Calculated properties

Task: estimate the DFT (PBEsol) result for RbYS2 in #166.
Answer: lowest optical phonon at the zone centre (negative if imaginary) 78.05 cm⁻¹, mean lattice thermal conductivity at 300 K 4.162 W/(m K), lattice thermal conductivity across the c axis at 300 K 4.673 W/(m K), lattice thermal conductivity along the c axis at 300 K 3.138 W/(m K) and mean lattice thermal conductivity at 300 K with a single isotope of each element 4.202 W/(m K)

Measurements on Tc (P63/mmc) find a band gap of 0 eV (hcp, a metal, no gap).
Q: What does WC give for hcp Tc in P63/mmc?
A: The calculated band gap is 0.00 eV.

Measurements on unstrained Sn (I41/amd) find a volume of 27.05 Å³/atom (diffraction).
Task: estimate the r2SCAN meta-GGA result for beta-Sn in I41/amd (+2% biaxial strain in the (001) plane).
Answer: volume 28.3 Å³ per atom

When Tl (P63/mmc) is measured, the volume is 28.57 Å³/atom (297 K, diffraction).
Task: estimate the r2SCAN meta-GGA result for hcp Tl.
Answer: volume 30.3 Å³ per atom

Task: estimate the HSE06@PBE result for BAlP2 in R3m.
Answer: calculated smallest direct gap 2.372 eV

Task: estimate the DFT (PBEsol) result for elpasolite Cs2NaYF6 in #225.
Answer: bulk modulus 37 GPa

Task: estimate the r2SCAN meta-GGA result for Y2ScGaN4 in R-3m (remark: doubtful: it includes the strain energy of another functional's geometry).
Answer: formation energy -1.53 eV per atom

Q: What does r2SCAN meta-GGA give for NbMo3 in #123?
A: The bulk modulus is 248 GPa.